With PBE+D3, we obtain for AlBNAs in P-6m2 (at p = 3 GPa) a lowest ω_opt(Γ) (< 0 if imaginary) of -65.21 cm^-1. Calculations on VSn3S6Se2 in P2/m with PBE+D3(BJ) yield a net spin moment of 0.06 μB per atom. Calculations on ordered Zr0.25Ti0.75O2 in Cm (+2% uniaxial strain parallel to [100]) with rigid-ion Morse (force field) yield a mean atomic volume of 12.3 Å³/atom. Calculations on CuGaO2 in R-3m (on the lattice of CuAlO2) with DFT (PBEsol) yield a static relative permittivity of 10.1. Calculations on Rb2BaZnF6 in P4/mmm with DFT (PBEsol) yield an electron band mass of 0.56 mₑ. Calculations on cubic CsPbCl3 in Pm-3m with DFT (r2SCAN) (remark: doubtful: it includes the strain energy of another functional's geometry) yield an E_f of -1.77 eV/atom. With r2SCAN+D3(BJ), we obtain for Sc2InN3 in P-3m1 (+1% (0001) biaxial strain) (remark: without LO-TO splitting) a highest optical phonon frequency at Γ of 629 cm^-1. Calculations on NaBiO2 in R-3m with DFT (PBEsol) yield a computed energy band gap of 0.36 eV. Calculations on TaAl2 in P6222 (at 16 GPa) with DFT (PBEsol) yield a mean atomic volume of 14.9 Å³/atom. With hybrid DFT (HSE06), we obtain for RbCuVN2 in P-4m2 a maximum spin magnetic moment on a single atom of 1.086 μB. With PW91, we obtain for δ-HfN a mean atomic volume of 11.7 Å³/atom. In the lab, it shows a volume of 11.53 Å³/atom (diffraction). With DFT (PBE), we obtain for scheelite LaNbO4 a computed energy band gap of 4.13 eV. In the lab, LaNbO4 (C2/c) shows an optical gap of 4.35 eV (from a fit that allows for excitons, at an unstated temperature, by diffuse reflectance, on a powder).